Computed values

Within LDA, GaIn₃S₃Te [Pm] (ε_biax = +1.5% in the (001) plane) is found to have a cell volume per atom of 24.1 Å³/atom.
Within GW (G₀W₀@PBE), Ca4AsSbO [I4mm] (+0.8% biaxial strain in the (100) plane) is found to have a computed VBM–CBM gap of 2.23 eV.
potassium sulphide [P4₂/mnm] was studied in MACE-MPA-0+D3(BJ) (machine-learned potential), where its cell volume per atom equals 39.5 Å³/atom. In experiments on K2S (Fm-3m), the volume is 33.65 Å³/atom (diffraction).
Within Tersoff (force field), GeSi₃ [Pmma] (+1% uniaxial strain parallel to [100]) is found to have an E_strain of 0.889 meV atom⁻¹ and an applied uniaxial stress (σ > 0 for tension) of 1.393 GPa.
Within r2SCAN, LaCo2B2 [Fddd] is found to have an E_f of -0.39 eV atom⁻¹.
Within M05, Mg₂SSe [P4̄m2] is found to have a computed smallest direct gap of 5.319 eV.
NbNi5 [F-43m] was studied in PBEsol, where its lowest zone-centre optic mode frequency (negative when imaginary) equals 97.48 cm-1.
AlN₂Sc [P4/mmm] was studied in PBEsol, where its cell volume per atom equals 9.9 Å³/atom.
Ag₅Cu [Pmmm] was studied in GAM, where its E_f equals 0.05 eV atom⁻¹.
Within PBEsol, Sc2SnGeO7 [Cm] is found to have an E_f of -2.52 eV atom⁻¹.
Within HSE06, Co₂LaRh [R3̄m] is found to have a net spin moment of 1.03 μB per atom.
Within rev-vdW-DF2, AgMg₂Sc [F4̄3m] is found to have an E_f of -0.13 eV atom⁻¹.